DFT results

copper aluminum diselenide (#156) by PBEsol -> volume 22 Å³ per atom [observed: CuAlSe2 (I-42d): volume = 21.54 Å³/atom (diffraction)]